Simulation summary

formula, symmetry, case, functional, remark, result, lab value
InGa4As5, "R3m, no. 160", "+1.6% uniaxial strain along [1-100], other dimensions held", PET-OMat-S (machine-learned potential), -, "energy relative to the unstrained cell 2.046 meV/atom; uniaxial stress, positive in tension 1.624 GPa", -
V2SSe3, "P3m1, no. 156", -, PBE+D3(BJ), -, net moment 0.27 μB/atom, -
MgCdZn2O4, "P3m1, no. 156", -, r2SCAN, -, hole mass (harmonic mean over directions) 0.731 m_e, -
InGa3Se4, "P3m1, no. 156", -, HSE06@PBE, -, computed band gap 1.30 eV, -
Nb8CN7, C2/m, -, PET-OMAD-S (machine-learned potential), without LO-TO splitting, top optical phonon 727 cm-1, -
Sc2InGa3N6, "P31m, no. 157", -, PET-OMat-S (machine-learned potential), -, energy of formation -0.75 eV/atom, -
diamond cubic Sn, -, +0.75% biaxial strain in the (001) plane, LDA, -, volume 34.6 Å³/atom, unstrained Sn (Fd-3m): volume 34.19 Å³/atom (diffraction)
AlSe, -, "2D sheet, +0.75% uniaxial strain along a shortest lattice vector", HSE06@PBE, -, electron affinity 3.22 eV, -